{"compound": "ordered PbSe₀.₈Te₀.₂", "space_group": "#166", "system": "biaxially strained by -2% in the (0001) plane", "method": "DFT (PBEsol)", "volume [Å³/atom]": 28.8}
{"compound": "HP-bismuth(III) oxide", "system": "biaxially strained by +0.8% in the (0001) plane", "experimental value": "unstrained Bi2O3 (P-421c): volume 16.88 Å³/atom (diffraction)", "method": "PET-OMat-S (machine-learned potential)", "volume [Å³/atom]": 17.0}